First-principles data

formula & space group & case & theory & calculated band gap [eV] & experiment \\
\hline
SnSi$_5$C$_6$ & Cm & - & HSE06@PBE & 2.25 & - \\
LaAg$_2$ & P6/mmm & - & AM05 & 0.00 & - \\
B1 CaS & - & - & GW (G₀W₀@PBE) & 4.24 & band gap 4.5 eV \\
CuAlSiSe$_4$ & I-4 & +3% biaxial strain in the (001) plane & B3LYP & 2.99 & - \\
A15 V$_3$Ga & Pm-3n & +5.4% shear strain between [001] and [110] & RPBE & 0.00 & unstrained V3Ga (β, Cr3Si type, Pm-3n): band gap 0 eV (a metal, no gap) \\
W$_3$MoSe$_8$ & Pmm2 & -3% uniaxial strain along [010] & HSE06@PBE & 1.06 & - \\
MoS$_2$ & - & atomically thin sheet, +1.6% uniaxial strain in its plane, at right angles to a shortest lattice vector & DFT-HSE06 & 2.06 & - \\
Zn2HfSiO6 & R3 & - & PBE0@PBE & 6.18 & - \\